{"formula": "KAlGe", "sg": "#187", "xc": "MACE-MPA-0 (machine-learned potential)", "remark": "without LO-TO splitting", "highest zone-center phonon frequency [cm⁻¹]": 339}
{"formula": "SbS", "sg": "#164", "xc": "optPBE-vdW", "remark": "without LO-TO splitting", "highest zone-center phonon frequency [cm⁻¹]": 264}
{"formula": "ordered Zn₀.₅Cd₀.₂₅Hg₀.₂₅S₀.₇₅Se₀.₂₅", "sg": "#6", "case": "+1.2% biaxial strain in the (001) plane", "xc": "Stillinger-Weber (force field)", "remark": "without LO-TO splitting", "highest zone-center phonon frequency [cm⁻¹]": 431}
{"formula": "BaYSe₂F", "sg": "#123", "xc": "r2SCAN+D3(BJ)", "remark": "without LO-TO splitting", "highest zone-center phonon frequency [cm⁻¹]": 439}
{"formula": "ordered Mg₀.₆Zn₀.₄O", "sg": "#166", "case": "+1.6% biaxial strain in the (0001) plane", "xc": "DFT-PBEsol", "remark": "without LO-TO splitting", "highest zone-center phonon frequency [cm⁻¹]": 626}
{"formula": "Ag₃SbO₄", "sg": "#218", "xc": "DFT-PBEsol", "remark": "without LO-TO splitting", "highest zone-center phonon frequency [cm⁻¹]": 618}
{"formula": "hexagonal close-packed Ir", "case": "+1.2% biaxial strain in the (11-20) plane", "xc": "DFT-PBEsol", "remark": "without LO-TO splitting", "highest zone-center phonon frequency [cm⁻¹]": 191}
{"formula": "cubic BP", "case": "+1.5% shear strain between [110] and [001]", "experiment": "unstrained BP (zinc blende, F-43m): highest zone-centre phonon 794 cm⁻¹ (300 K, Raman scattering)", "xc": "GFN1-xTB (tight binding)", "remark": "without LO-TO splitting", "highest zone-center phonon frequency [cm⁻¹]": 791}
{"formula": "B2 NiAl", "case": "+2% uniaxial strain along [110], other dimensions held", "xc": "EAM (force field)", "remark": "without LO-TO splitting", "highest zone-center phonon frequency [cm⁻¹]": 325}
{"formula": "Nb5Cu", "sg": "Cmmm", "xc": "DFT-PBEsol", "remark": "without LO-TO splitting", "highest zone-center phonon frequency [cm⁻¹]": 242}
{"formula": "MoNiGa", "sg": "#107", "case": "on the lattice of TaNiGa", "xc": "hybrid DFT (HSE06)", "remark": "without LO-TO splitting", "highest zone-center phonon frequency [cm⁻¹]": 221}
{"formula": "PbHg2ZnTe4", "sg": "P-4m2", "xc": "PET-OMat-S (machine-learned potential)", "remark": "without LO-TO splitting", "highest zone-center phonon frequency [cm⁻¹]": 159}
{"formula": "HfTaN", "sg": "#156", "xc": "DFT-PBEsol", "remark": "without LO-TO splitting", "highest zone-center phonon frequency [cm⁻¹]": 544}
{"formula": "YScZnAg", "sg": "#99", "xc": "DFT-PBEsol", "remark": "without LO-TO splitting", "highest zone-center phonon frequency [cm⁻¹]": 196}
{"formula": "Ru", "sg": "#42", "xc": "DFT-PBEsol", "remark": "without LO-TO splitting", "highest zone-center phonon frequency [cm⁻¹]": 272}
{"formula": "MgYFe₄", "sg": "#216", "xc": "HSE12s", "remark": "doubtful; without LO-TO splitting", "highest zone-center phonon frequency [cm⁻¹]": 233}
{"formula": "ordered Si₀.₅Ge₀.₅", "sg": "#186", "case": "-0.5% biaxial strain in the (10-10) plane", "experiment": "Si0.5Ge0.5 (diamond-type random alloy, Fd-3m): highest zone-centre phonon 490 cm⁻¹ (film, 300 K, Raman scattering)", "xc": "DFT (r2SCAN)", "remark": "without LO-TO splitting", "highest zone-center phonon frequency [cm⁻¹]": 419}
{"formula": "ordered In₀.₆Al₀.₄P₀.₂As₀.₈", "sg": "#160", "xc": "GFN1-xTB (tight binding)", "remark": "without LO-TO splitting", "highest zone-center phonon frequency [cm⁻¹]": 347}
{"formula": "CdSiF₆", "sg": "#225", "xc": "DFT-PBEsol", "remark": "without LO-TO splitting", "highest zone-center phonon frequency [cm⁻¹]": 702}
{"formula": "KNaLiSb", "sg": "#160", "xc": "MACE-MPA-0 (machine-learned potential)", "remark": "without LO-TO splitting", "highest zone-center phonon frequency [cm⁻¹]": 263}
{"formula": "ZrTaNbSi₆", "sg": "#3", "xc": "PET-OMAD-S (machine-learned potential)", "remark": "without LO-TO splitting", "highest zone-center phonon frequency [cm⁻¹]": 374}
{"formula": "L12 Fe₃Ga", "sg": "#221", "case": "-1% biaxial strain in the (001) plane", "xc": "hybrid DFT (HSE06)", "remark": "without LO-TO splitting", "highest zone-center phonon frequency [cm⁻¹]": 280}
{"formula": "MnPd₂Ga", "sg": "#225", "xc": "HSEsol", "remark": "without LO-TO splitting", "highest zone-center phonon frequency [cm⁻¹]": 222}
{"formula": "Ba₂H₂O₂ClBr", "sg": "#156", "xc": "SevenNet-0 (machine-learned potential)", "remark": "without LO-TO splitting", "highest zone-center phonon frequency [cm⁻¹]": 3656}